- alpha-magnesium: PBEsol volume 22 Å^3/atom; vs experiment: volume = 23.79 Å³/atom (diffraction)
- hexagonal nickel(II) telluride: PET-OMat-S (machine-learned potential) volume 18 Å^3/atom; vs experiment: volume = 18.15 Å³/atom (diffraction)
- half-Heusler LiGaSi: LDA volume 16 Å^3/atom; vs experiment: volume = 18.83 Å³/atom (diffraction)
- B19 WIr (Pmma): SevenNet-0 (machine-learned potential) volume 15 Å^3/atom; vs experiment: volume = 14.78 Å³/atom (diffraction)
- CaMg2Sb2 (P-3m1), at 2 GPa: LDA volume 26 Å^3/atom; vs experiment: CaMg2Sb2 (P-3m1) at ambient pressure: volume = 28.51 Å³/atom (diffraction)
- hcp yttrium, at 1 GPa: PET-OMAD-S (machine-learned potential) volume 30 Å^3/atom; vs experiment: Y (P63/mmc) at ambient pressure: volume = 33.01 Å³/atom (diffraction)
- rock-salt barium sulfide (Fm-3m): r²SCAN+D3(BJ) volume 33 Å^3/atom; vs experiment: volume = 32.58 Å³/atom (diffraction)
- antifluorite potassium sulfide, at 8 GPa: PBEsol volume 26 Å^3/atom; vs experiment: K2S (Fm-3m) at ambient pressure: volume = 33.65 Å³/atom (diffraction)
- CdCl2-type cadmium bromide (R-3m), at 1 GPa: PBE+D3(BJ) volume 28 Å^3/atom
- Sr3CaZn2N4 (Amm2): PBEsol volume 18 Å^3/atom
- CdAs2O6 (P-31m), +2.25% uniaxial strain along [0001]: PET-OMAD-S (machine-learned potential) volume 12 Å^3/atom; vs experiment: unstrained CdAs2O6 (P-31m): volume = 10.91 Å³/atom (293 K, diffraction)
- Al2BAs3 (P3m1): LDA volume 19 Å^3/atom
- tetragonal YC2 (I4/mmm), at 3 GPa: PBE volume 14 Å^3/atom; vs experiment: YC2 (I4/mmm) at ambient pressure: volume = 13.95 Å³/atom (diffraction)
- Hf3TaB8 (P6/mmm): PET-OMAD-S (machine-learned potential) volume 10 Å^3/atom
- Heusler LiPd2Ge (Fm-3m), -1% uniaxial strain along [001]: PBEsol volume 13 Å^3/atom
- In2AlP3 (Imm2): PET-OMAD-S (machine-learned potential) volume 24 Å^3/atom
- AlB2-type niobium diboride (P6/mmm): rev-vdW-DF2 volume 9 Å^3/atom
- tantalum (Im-3m): PBEsol volume 18 Å^3/atom; vs experiment: volume = 18.01 Å³/atom (diffraction)
- Cs2TeI6 (Fm-3m), at 2 GPa: LDA volume 38 Å^3/atom
- ceria (CeO2) (Fm-3m), +1.5% biaxial strain in the (001) plane: WC volume 13 Å^3/atom; vs experiment: unstrained CeO2 (Fm-3m): volume = 13.19 Å³/atom (295 K, diffraction)
- KSe3Br (R3m): PBE volume 37 Å^3/atom
- AlB2-type zirconium diboride, at 2.5 GPa: PET-MAD-S 1.6 (machine-learned potential) volume 10 Å^3/atom; vs experiment: ZrB2 (P6/mmm) at ambient pressure: volume = 10.18 Å³/atom (diffraction)
- TaWMo2 (Cmm2): r2SCAN volume 16 Å^3/atom
- ScInN2 (I-42d): PET-OMAD-S (machine-learned potential) volume 15 Å^3/atom
- B1 yttrium monosulfide: PET-OMat-S (machine-learned potential) volume 21 Å^3/atom; vs experiment: volume = 20.65 Å³/atom (diffraction)
- CdZn2SSe2 (I-4m2): PBEsol volume 23 Å^3/atom
- CuAu-type InGaP2: PBEsol volume 23 Å^3/atom
- CaSe (P63/mmc): PET-OMAD-S (machine-learned potential) volume 31 Å^3/atom
- YCdPb (F-43m): LDA volume 27 Å^3/atom
- B1 scandium nitride, at 4 GPa: PBEsol volume 11 Å^3/atom; vs experiment: ScN (Fm-3m) at ambient pressure: volume = 11.39 Å³/atom (diffraction)
- zinc-blende gallium arsenide (F-43m), at 1.5 GPa: PBEsol volume 22 Å^3/atom; vs experiment: GaAs (F-43m) at ambient pressure: volume = 22.59 Å³/atom (diffraction)
- B1 magnesium oxide: PBE+D3(BJ) volume 9 Å^3/atom; vs experiment: volume = 9.34 Å³/atom (diffraction)